Computed values

* RuAl$_{2}$ [I4/mmm, no. 139]: LDA calculated E$_{g}$ 0.0 eV [expt.: RuAl2 (Fddd): band gap = 0.3 eV (polycrystal, 95% dense, Arrhenius fit of resistivity above 500 K)]
* CuHg2GaS4 [I-4]: HISS calculated E$_{g}$ 1.6 eV
* La$_{3}$CAs [Pm-3m, no. 221]: GGA-PBEsol calculated E$_{g}$ 0.0 eV
* VWSi$_{2}$C$_{4}$ [P3m1, no. 156]: HSE calculated E$_{g}$ 0.0 eV
* ZnSc2HfO6 [R-3]: HSE calculated E$_{g}$ 6.1 eV
* Zr3TiS8 [R-3m], at 4 GPa: r²SCAN+rVV10 calculated E$_{g}$ 0.3 eV
* K4ZnSb2 [R-3m]: B1WC calculated E$_{g}$ 1.7 eV
* Y$_{3}$ScC$_{2}$ [R-3m, no. 166]: HSE calculated E$_{g}$ 0.0 eV
* Hf$_{6}$Ga$_{2}$C [P4/mmm, no. 123], using the Ti$_{6}$Ga$_{2}$C cell parameters: GGA-PBEsol calculated E$_{g}$ 0.0 eV
* Ba$_{2}$Zn$_{2}$SnAs [P-6m2, no. 187]: AM05 calculated E$_{g}$ 0.0 eV
* SnGe$_{5}$P$_{6}$ [Cm, no. 8], under 3 GPa: LDA calculated E$_{g}$ 0.0 eV
* MgSc$_{2}$O$_{4}$ [Fd-3m, no. 227]: HSE calculated E$_{g}$ 5.7 eV
* LiMoCl$_{6}$ [R-3, no. 148]: r²SCAN calculated E$_{g}$ 0.0 eV
* GaIn$_{4}$P$_{2}$As$_{3}$ [Imm2, no. 44]: HSE calculated E$_{g}$ 0.8 eV
* ordered MgS$_{0.5}$Te$_{0.5}$ [P3m1, no. 156]: DSH calculated E$_{g}$ 2.9 eV
* tetragonal BaO2 [I4/mmm], +3.6% shear strain between [001] and [110]: HSE calculated E$_{g}$ 3.8 eV
* Rh7Co [Fm-3m]: HSE (remark: not the ground state) calculated E$_{g}$ 0.0 eV
* In3Al4As7 [R3m]: HSE calculated E$_{g}$ 1.5 eV
* CrWCu8 [P2/m]: HSE calculated E$_{g}$ 0.0 eV
* FrSrF$_{3}$ [Pm-3m, no. 221]: DD-r²SCANH calculated E$_{g}$ 11.1 eV
* ordered Mo$_{0.5}$W$_{1.5}$O$_{3}$ [R3, no. 146]: GGA-PBEsol calculated E$_{g}$ 0.0 eV
* V$_{4}$InZnC$_{2}$ [P-6m2, no. 187]: HSE03 calculated E$_{g}$ 0.0 eV
* LiIrS$_{2}$ [P3m1, no. 156]: HSE calculated E$_{g}$ 2.4 eV
* YPt$_{2}$Al [P6$_{3}$/mmc, no. 194]: HSEsol+SOC calculated E$_{g}$ 0.0 eV
* IrAl5 [Pmmm]: HISS calculated E$_{g}$ 0.0 eV
* NaLiSn$_{2}$Cl$_{6}$ [R3, no. 146]: HSE calculated E$_{g}$ 4.6 eV
* TiIr [Cmcm]: r²SCAN calculated E$_{g}$ 0.0 eV [expt.: TiIr (phase not stated): band gap = 0 eV (a metal, no gap)]
* Zr$_{2}$HfN$_{3}$ [Immm, no. 71]: LDA (VWN) calculated E$_{g}$ 0.0 eV
* Rb$_{4}$AuHCl$_{2}$ [P2/m, no. 10], using the Cs$_{4}$AuHCl$_{2}$ cell parameters: HSE calculated E$_{g}$ 3.0 eV
* CrGaV$_{2}$O$_{8}$ [C2/m, no. 12]: HSE calculated E$_{g}$ 4.0 eV
* Pd$_{5}$Sn [C2, no. 5]: mBEEF calculated E$_{g}$ 0.0 eV
* TaTi$_{3}$Sb$_{2}$P$_{2}$ [P3m1, no. 156], using the ZrTi$_{3}$Sb$_{2}$P$_{2}$ cell parameters: HSE calculated E$_{g}$ 0.0 eV